* Ba2ZnTeO6 in R-3m: HSE06 computed band gap 3.89 eV [expt.: band gap = 3.52 eV (12-layer polytype, powder, UV-visible absorption)]
* Zr3C2 in R-3m, interstitial F: r²SCAN binding energy of one added F atom 4.51 eV, volume that one added F atom takes up 0.6 Å³, change of the cell's net moment with one F atom added 0.00 μB
* Li4Sr3P4 in Immm: r²SCAN shear modulus 40 GPa, Young's modulus 94 GPa
* TiCrAs(11-22) slab in P-62m, hexagonal: r²SCAN surface energy 1.62 J/m²
* Hg8Cd3OsTe8S4 in Cm: HSEsol energy of formation -0.22 eV per atom
* Nb2Ni3Ga(0001) slab in P63/mmc, hexagonal: r²SCAN adsorption energy of whole H2S in r2SCAN -0.73 eV
* MoRu4Al3 in Im-3m, cubic: r²SCAN shear modulus 115 GPa, Young's modulus 299 GPa
* tulameenite (FePt2Cu), (1 0 0) facet: r²SCAN surface energy 2.15 J/m²
* Sc3Co in Cmcm, orthorhombic, non-spin-polarized: r²SCAN computed band gap 0.00 eV
* TiV2B4(0 1 5) slab in Immm, orthorhombic: r²SCAN work function 4.65 eV
* Cs15KTa8I48 in F-43m, cubic: r²SCAN+rVV10 bulk modulus 14 GPa
* Mg3Zn12GeSe16 in I-4m2, tetragonal: r²SCANh energy of formation -0.93 eV per atom
* BiSb2Te3 in P-3m1, trigonal, neutral vacancy on the Te sublattice (V(Te)), under tellurium-rich conditions: r²SCAN+rVV10 defect formation energy 1.63 eV
* Y2Ni2In in Cmmm: r²SCAN+rVV10 net moment 0.00 μB per atom
* Mn2Fe5Al in P4/mmm: r²SCAN bulk modulus 153 GPa
* K2SnSe3(1 0 1) slab in P-1, triclinic: r²SCAN+rVV10 ionization potential 5.13 eV
* Cu(CO)(HSO4) in P21/c, monoclinic: r²SCAN+rVV10 bulk modulus 15 GPa
* Aurivillius-phase Bi2W2O9(2 1 1) slab in Pbcn, orthorhombic: r²SCAN surface energy 0.72 J/m²
* MgGa2GeN4 in Pmn21, (110) surface: band alignment in G0W0 (on r²SCAN's bands) (remark: about 0.6 eV more on a face of like energy) ionisation energy by G0W0 at the most stable face 6.58 eV, electron affinity by G0W0 2.58 eV
* Sr2Rh2Si in C2/c, monoclinic: r²SCAN net moment 0.00 μB per atom
* SrAu2Ge2 in I4/mmm, tetragonal: LDA volume 20.3 Å³ per atom [expt.: volume = 21.05 Å³/atom (diffraction)]
* CaNi(SO4)2 in C2/m, (20-1) surface: r²SCAN+U surface energy 0.62 J/m²
* PdAuSb2 in P-3m1: r²SCAN volume 22.3 Å³ per atom
* BaSm2CoO5 in Immm: r²SCAN+U (remark: 4f levels left out) computed least direct gap 2.30 eV
* Cu2Ga2Te3S in C2, monoclinic: r²SCAN with spin-orbit coupling split-off energy of the valence edge in r2SCAN 0.388 eV, spin splitting at the valence edge in r2SCAN 11 meV, linear coefficient of the valence edge's spin splitting in r2SCAN 0.55 eV Å, share of Rashba's pattern in the valence edge's spins in r2SCAN 84 %, share of the valence edge's spins on one axis in r2SCAN 78 %
* Cu4InSn in F-43m, cubic, non-spin-polarized: r²SCAN density 9.02 g/cm³, cohesive energy 3.50 eV/atom, states at Fermi level 0.222 per eV per atom
* YNi5Al7 in Imm2, orthorhombic: r²SCAN root-mean-square Fermi velocity 3.46 10⁵ m/s, plasma frequency along a 2.14 eV, plasma frequency along b 2.09 eV, plasma frequency along c 3.51 eV
* TaNi9Sb2 in P4/mmm, tetragonal: r²SCAN bulk modulus 198 GPa
* V5As3 in Pnma, orthorhombic: r²SCAN+rVV10 elongation of the equilibrium shape 1.04, flatness of the equilibrium shape 1.03, share of the equilibrium shape on its main form of face 27 %, mean surface energy of the equilibrium shape 1.667 J/m², formation energy of a 5 nm particle -0.373 eV per atom, sphericity of the equilibrium shape 0.95
* MgHfRh2 in P4/mmm, tetragonal: r²SCAN shear modulus 75.1 GPa, Young's modulus 194 GPa
* yttrium iron garnet (YIG), (1 0 0) facet: r²SCAN+U surface energy 1.34 J/m²
* NiAs-type ScTe in P63/mmc, (10-12) surface: r²SCAN+rVV10 work function 3.22 eV